Computed values

YScAlN3 (space group C2/m), (100) surface, 9.6 Å film by DFT-LDA (remark: doubtful: it includes the strain energy of another functional's geometry) → surface energy 2.45 J/m²
CdI2-type Cl2Mg, gold dopant on a magnesium site (Au_Mg), 1 in 9 by r2SCAN+rVV10 → net spin moment of the cell 1 μB, largest spin moment on one atom 0.466 μB
NbS6TaW (space group No. 8) by DFT-LDA → calculated band gap 0.00 eV
PbSe2Sn (space group No. 166), gallium dopant on a tin site (Ga_Sn), 1 in 7 by DFT (PBE) (remark: doubtful) → substitution energy 0.16 eV
As3Co4SbTi4 (space group No. 215), scandium dopant on a titanium site (Sc_Ti) (site 1 of 2), 1 in 8 by r2SCAN+SOC (remark: doubtful: it includes the strain energy of another functional's geometry) → substitution energy 0.49 eV
TiTaSi4 (space group F222), (110) surface, 4.1 Å film by DFT (PBEsol) → mean distance to the nearest neighbour 2.499 Å, distance between the film's outermost nuclei 2.318 Å, shortest distance between two atoms 2.470 Å
Ge2SSe (space group No. 26), isolated sheet, 3 layers by rev-vdW-DF2 → cleavage energy 0.48 J/m²
AlCTiW (space group No. 164) by MS2 → density of states within about 0.4 eV of the Fermi level 0.348 states/eV per atom
Ag2GeSiTi2 (space group No. 31), (100) surface, 7.6 Å film by DFT-LDA → density of states within about 0.2 eV of the Fermi level 0.956 states/eV per atom
GeRh (space group No. 62), (001) surface, 9.7 Å film by DFT-LDA (remark: doubtful: it includes the strain energy of another functional's geometry) → surface energy 1.93 J/m²
GaInS2 (space group No. 160), isolated sheet, 4 layers by HSE06@PBE (remark: doubtful) → ionization potential 5.62 eV
BaO2 (space group No. 71), neutral vacancy on the barium sublattice (V_Ba), under -1.6% of biaxial strain in the (100) plane, 24-atom cell by DFT (PBEsol) → calculated widest gap near the Fermi level 2.246 eV, calculated gap between filled and empty levels 0.000 eV
Ge3Si5 (space group No. 38), neutral vacancy on the germanium sublattice (V_Ge) (next to 1 Ge and 3 Si), 32-atom cell by DFT (PBEsol) → mean outward shift of the defect site's first shell of neighbours -0.332 Å, largest shift of a host atom 0.630 Å
MoS3SeW (space group No. 8), isolated sheet, 3 layers by PBE+D3(BJ) (remark: doubtful) → electron affinity 5.09 eV
CrCuS2 (space group No. 160), (11-20) surface, 5.2 Å film by DFT (PBEsol) → largest spin moment on one atom 3.005 μB
thortveitite-type Ge2In2O7 (space group No. 12), nitrogen dopant on an oxygen site (N_O) (site 2 of 3), 7.14% N by DFT (PBE) → lattice constant a 6.692 Å, lattice constant b 9.010 Å, lattice constant c 5.027 Å, mean distance from the doped site to its 2 nearest neighbours 1.857 Å, change in volume per atom -0.472 %
Cu9NiPt2 (space group No. 123), manganese dopant on a copper site (Mn_Cu) (site 1 of 4), 11.1% Mn by DFT-LDA → density of states within about 0.4 eV of the Fermi level 0.426 states/eV per atom, spin polarisation near the Fermi level 2.35 %, net spin moment of the cell 4.082 μB, largest spin moment on one atom 3.215 μB
O8PbSn2Zr (space group No. 35) by DFT (PBE) → mean electron mass 0.26 electron masses
Mo3Ta2W (space group No. 38) by PET-MAD-S 1.6 (machine-learned potential) → volume 16.4 Å³ per atom
Nb3V (space group No. 51), (100) surface, 9.6 Å film by DFT (PBEsol) → mean distance to the nearest neighbour 2.622 Å, distance between the film's outermost nuclei 7.855 Å, shortest distance between two atoms 2.410 Å
Br4CdFe, isolated sheet by DFT (PBE) → work function 5.39 eV
Pd4SiZr (space group No. 174) by PET-OMAD-S (machine-learned potential) → elastic constant C44 47.26 GPa, highest zone-centre vibration of the computed cell 353.4 cm⁻¹, Poisson's ratio (Hill average) 0.398, longitudinal speed of sound in a polycrystal 4.755 km/s, transverse speed of sound in a polycrystal 1.955 km/s, elastic Debye temperature 266.0 K
CoSSb (space group No. 198) by PET-OMat-S+D3(BJ) (machine-learned potential) → volume 16.0 Å³ per atom [measured: CoSSb (Pmn21): volume 17.15 Å³/atom (diffraction)]
TiIrO4 (space group Cmmm), neutral Ir vacancy, 24-atom cell by DFT (PBEsol) → mean outward shift of the defect site's first shell of neighbours 0.170 Å, largest shift of a host atom 0.254 Å
MoS8Sn3 (space group No. 166) by DFT-LDA → density of states within about 0.4 eV of the Fermi level 0.451 states/eV per atom
GaSe (space group P63/mmc), (10-10) surface, 6.5 Å film by DFT-LDA → work function 5.02 eV [measured: GaSe (P-6m2): work function 5.2 eV (ultraviolet photoemission in ultrahigh vacuum)]
Al2As3In4Sb3 (space group No. 1), neutral vacancy on the aluminum sublattice (V_Al) (next to 3 As and 1 Sb), 24-atom cell, from the pure elements by MACE-MPA-0 (machine-learned potential) → defect formation energy 1.71 eV
As2BaCo2 (space group No. 139), (101) surface, 11.1 Å film by DFT (PBEsol) → surface energy 1.06 J/m²
LuO7ScSi2 (space group No. 5), fluorine dopant on an oxygen site (F_O) (site 4 of 4), 1 in 21 by r2SCAN meta-GGA → net spin moment of the cell 1 μB, largest spin moment on one atom 0.337 μB
hexagonal CdTe, (11-20) surface, 6.9 Å film by DFT-LDA → ionization potential 5.62 eV [measured: CdTe (F-43m): ionisation energy 5.8 eV]
Br2CsIPb (space group No. 123) by r2SCAN meta-GGA → volume 45.0 Å³ per atom
1T-HfSe2 by r2SCAN+D3(BJ) → lattice constant a 3.744 Å, lattice constant c 6.198 Å, density 7.424 g/cm³, mean distance to the nearest neighbour 2.662 Å, mean spacing of the layers 6.199 Å [measured: a = 3.748, c = 6.159 Å (octahedral coordination), density 7.46 g/cm³]